Computed values

Formula & Space group & System & Functional & Result & experiment \\
\hline
cubic ordered GaAs$_{0.75}$P$_{0.25}$ & P-43m, no. 215 & - & B3LYP & calculated lowest direct bandgap 1.587 eV & GaAs0.75P0.25 (alloy, F-43m): band gap = 1.72 eV (film, photoluminescence) \\
trigonal ZrSi$_7$C$_8$ & P3m1, no. 156 & - & LDA & enthalpy of formation -0.16 eV per atom & - \\
Pb2AlNbO6 & Pmm2 & - & LDA & calculated band gap 1.23 eV & - \\
TiWCo4 & F-43m & - & PBE & volume per atom 12.1 A^3/atom & - \\
hexagonal Zn$_2$PF & P-6m2, no. 187 & - & r2SCAN & enthalpy of formation -1.02 eV per atom & - \\
ordered Hf$_{0.5}$Zr$_{0.5}$Se$_2$ & - & ultrathin sheet, uniaxial strain ε$_{xx}$ = +1.5%, x ∥ shortest lattice vector & PBE & ionization potential 5.58 eV & - \\
ScSbSeTe2 & R3m & -1% biaxial strain in the (0001) plane & PBE+D3(BJ) & relative change in the (0001) interplanar spacing 0.753 % & - \\
MoSe2 & - & sheet, +1% uniaxial strain along a shortest lattice vector & PET-MAD-S 1.6 (machine-learned potential) & lowest q = 0 optical phonon frequency ν$_{opt}$ (minus sign if imaginary) 154.1 cm⁻¹ & - \\